{"compound": "TaV2Ge6", "space_group": "C222", "system": "Hf substituting for V, 1 in 8", "method": "DFT-PBEsol", "density of states within about 0.4 eV of the Fermi energy [states/eV per atom]": 0.436}
{"compound": "Pt6Cu5As", "space_group": "Immm", "system": "neutral Pt vacancy (next to 1 As, 7 Cu and 4 Pt), 36-atom cell", "method": "BEEF-vdW", "density of states within about 0.4 eV of the Fermi energy [states/eV per atom]": 0.460}
{"compound": "Ag6InSb", "space_group": "P-6m2, no. 187", "system": "Cu atom occupying an Ag lattice site (site 1 of 2), 1/18 substitution", "method": "SOGGA", "density of states within about 0.4 eV of the Fermi energy [states/eV per atom]": 0.288}
{"compound": "Ta2Ru5Al3", "space_group": "P-1, no. 2", "method": "HISS", "density of states within about 0.4 eV of the Fermi energy [states/eV per atom]": 0.291}
{"compound": "Ag3Al5", "space_group": "P2/m, no. 10", "system": "neutral Al-site vacancy (next to 3 Ag and 9 Al), 32-site supercell", "method": "HSE12s", "density of states within about 0.4 eV of the Fermi energy [states/eV per atom]": 0.284}
{"compound": "rock-salt plutonium monoantimonide", "method": "DFT (LDA)", "density of states within about 0.4 eV of the Fermi energy [states/eV per atom]": 3.682, "spin polarization near the Fermi level [%]": 94.71, "maximum spin magnetic moment on a single atom [μB]": 4.781, "expt.": "ordered moment 0.75 μB (for Pu, at a low temperature, by neutron diffraction, on a single crystal)"}
{"compound": "La5In3O", "space_group": "Fmmm, no. 69", "system": "Ge atom occupying an In lattice site (9-fold site), 1/12 substitution", "method": "rev-vdW-DF2", "remark": "doubtful: the average over energy may be far from the value at the Fermi level itself, and can even change the other way", "density of states within about 0.4 eV of the Fermi energy [states/eV per atom]": 1.033}
{"compound": "Ta4V3", "space_group": "C2/m, no. 12", "method": "WC", "density of states within about 0.4 eV of the Fermi energy [states/eV per atom]": 1.493}
{"compound": "Zr2Ir3In2", "space_group": "Cm", "method": "DFT-PBEsol", "density of states within about 0.4 eV of the Fermi energy [states/eV per atom]": 0.541}
{"compound": "Hf6IrSb2", "space_group": "P31m", "method": "DFT-HSE06", "density of states within about 0.4 eV of the Fermi energy [states/eV per atom]": 0.438}
{"compound": "La5Si2Sb", "space_group": "Fmmm, no. 69", "method": "SOGGA", "density of states within about 0.4 eV of the Fermi energy [states/eV per atom]": 1.175}
{"compound": "Zr3PdNiCuAl3", "space_group": "P-6", "system": "neutral Zr interstitial, 27-atom cell", "method": "DFT-HSE06", "density of states within about 0.4 eV of the Fermi energy [states/eV per atom]": 0.416}
{"compound": "ordered Ge0.125Si0.875", "space_group": "R-3m, no. 166", "system": "As atom occupying a Ge lattice site, +0.8% (0001) biaxial strain ({111} of the parent cubic lattice), 25% As-doped", "method": "DFT-PBEsol", "density of states within about 0.4 eV of the Fermi energy [states/eV per atom]": 0.446}
{"compound": "Ba5La3S8", "space_group": "R-3m, no. 166", "system": "Sr atom occupying a Ba lattice site (site 2 of 3), 1/10 substitution", "method": "WC", "density of states within about 0.4 eV of the Fermi energy [states/eV per atom]": 0.326}
{"compound": "LaZn5Ga7", "space_group": "C2, no. 5", "system": "neutral Zn-site vacancy (next to 7 Ga and 3 Zn), 26-site supercell", "method": "DFT-r2SCAN", "density of states within about 0.4 eV of the Fermi energy [states/eV per atom]": 0.327}
{"compound": "Ta2PdC", "space_group": "R-3m, no. 166", "system": "neutral Pd-site vacancy, 28-site supercell", "method": "DFT-HSE06", "density of states within about 0.4 eV of the Fermi energy [states/eV per atom]": 0.426}